Computed values

HSE06 hybrid DFT predicts that TlBiTe2 in R-3m has a computed minimum vertical gap between the valence and conduction bands of 0.67 eV.
HSE06 hybrid DFT gives ZrCl$_{4}$ in P2/c a computed minimum vertical gap between the valence and conduction bands of 4.79 eV.
HSE06 hybrid DFT gives Zn$_{4}$O$_{3}$S in Pmn2$_{1}$ a computed minimum vertical gap between the valence and conduction bands of 2.63 eV.
HSE06 hybrid DFT gives antifluorite Na$_{2}$Te a computed minimum vertical gap between the valence and conduction bands of 2.93 eV.
HSE06 hybrid DFT gives Li2AgF3 in P-3m1 a computed minimum vertical gap between the valence and conduction bands of 4.36 eV.
r2SCAN+U gives LiNiMnO$_{4}$ in Imma a computed minimum vertical gap between the valence and conduction bands of 0.80 eV.
HSE06 hybrid DFT gives tetragonal TlInSe$_{2}$ in I4/mcm a computed minimum vertical gap between the valence and conduction bands of 1.10 eV. In experiments on TlInSe2 (I4/mcm), the smallest direct gap is 1.36 eV (TlSe type, single crystal, forbidden direct transition, extrapolated to zero pressure, optical absorption).
HSE06 hybrid DFT predicts that Cu2BeGeS4 in I-42m has a computed minimum vertical gap between the valence and conduction bands of 1.62 eV and a computed E$_{g}$^SOC of 1.53 eV.
r2SCAN+U predicts that Ti2V4O9 in P-1 has a computed minimum vertical gap between the valence and conduction bands of 0.64 eV.
HSE06 hybrid DFT gives ZnIn2Se4 in I-4 a computed minimum vertical gap between the valence and conduction bands of 1.94 eV. When it is measured, the smallest direct gap is 1.82 eV (thiogallate, 300 K, optical).
HSE06 hybrid DFT gives Li$_{4}$P$_{2}$O$_{7}$ in P$\bar{1}$ a computed minimum vertical gap between the valence and conduction bands of 7.72 eV.
HSE06 hybrid DFT predicts that YGa$_{3}$N$_{4}$ in Cm has a computed minimum vertical gap between the valence and conduction bands of 2.81 eV.
HSE06 hybrid DFT predicts that CdGaSbTe in R3m has a computed minimum vertical gap between the valence and conduction bands of 0.60 eV and a computed E$_{g}$^SOC of 0.33 eV.
r2SCANh predicts that delafossite CuScO2 in R-3m has a computed minimum vertical gap between the valence and conduction bands of 3.29 eV, a density of 4.60 g cm⁻³ and an E$_{compound}$ − E$_{competing}$ phases of 0 meV atom⁻¹. Experimentally, it has an optical gap of 3.88 eV (3-layer polytype, powder, UV-vis absorption spectra).
HSE06 hybrid DFT gives As$_{2}$O$_{3}$ in P2$_{1}$ a computed minimum vertical gap between the valence and conduction bands of 4.43 eV. As measured, As2O3 (monoclinic, P21/c) has a band gap of 4.0 eV.
HSE06 hybrid DFT predicts that MgBe$_{2}$Se$_{3}$ in Fdd2 has a computed minimum vertical gap between the valence and conduction bands of 3.58 eV and a computed E$_{g}$^SOC of 3.44 eV.
r2SCANh gives TlCu$_{2}$TaS$_{4}$ in Ama2 a computed minimum vertical gap between the valence and conduction bands of 2.69 eV, a density of 5.60 g cm⁻³ and an E$_{compound}$ − E$_{competing}$ phases of 1 meV atom⁻¹.
HSE06 hybrid DFT predicts that KMnI$_{3}$ in Pnma has a computed minimum vertical gap between the valence and conduction bands of 3.88 eV, a computed E$_{g}$^SOC of 3.64 eV, a density of 4.24 g cm⁻³ and an E$_{compound}$ − E$_{competing}$ phases of 18 meV atom⁻¹.
HSE06 hybrid DFT gives LiIrF$_{5}$ in C2/c a computed minimum vertical gap between the valence and conduction bands of 2.31 eV.
HSE06 hybrid DFT predicts that In2SbP in I-42d has a computed minimum vertical gap between the valence and conduction bands of 0.76 eV.
HSE06 hybrid DFT predicts that Ag$_{2}$HgSiSe$_{4}$ in I$\bar{4}$ has a computed minimum vertical gap between the valence and conduction bands of 1.40 eV, a density of 6.05 g cm⁻³ and an E$_{compound}$ − E$_{competing}$ phases of -5 meV atom⁻¹.
HSE06 hybrid DFT predicts that SrGa$_{2}$S$_{4}$ in Cccm has a computed minimum vertical gap between the valence and conduction bands of 3.94 eV.
HSE06 hybrid DFT gives LuCrO$_{3}$ in Pnma a computed minimum vertical gap between the valence and conduction bands of 4.52 eV and a computed E$_{g}$^SOC of 4.44 eV.
r2SCAN+rVV10 gives kesterite-type Cu$_{2}$ZnSiTe$_{4}$ a computed minimum vertical gap between the valence and conduction bands of 0.91 eV. Experimentally, Cu2ZnSiTe4 (tetragonal, I-42m) has a band gap of 1.47 eV.
HSE06 hybrid DFT gives YAsTe in Pnma a computed minimum vertical gap between the valence and conduction bands of 0.59 eV.
HSE06 hybrid DFT predicts that AuInSe2 in R-3m has a computed minimum vertical gap between the valence and conduction bands of 1.00 eV.
HSE06 hybrid DFT predicts that Ba4In6O13 in Iba2 has a computed minimum vertical gap between the valence and conduction bands of 1.76 eV, a density of 6.64 g cm⁻³ and an E$_{compound}$ − E$_{competing}$ phases of 36 meV atom⁻¹.
HSE06 hybrid DFT gives Ca2TiSiO6 in Fm-3m a computed minimum vertical gap between the valence and conduction bands of 4.08 eV.
HSE06 hybrid DFT gives orthorhombic Sr2Si in Pnma a computed minimum vertical gap between the valence and conduction bands of 0.82 eV.
HSE06 hybrid DFT gives BaS$_{2}$ in C2/c a computed minimum vertical gap between the valence and conduction bands of 2.73 eV.
HSE06 hybrid DFT predicts that Zn2TeS in Cm has a computed minimum vertical gap between the valence and conduction bands of 2.11 eV.
HSE06 hybrid DFT gives CsSi$_{2}$O$_{4}$(OH) in C2/m a computed minimum vertical gap between the valence and conduction bands of 6.32 eV.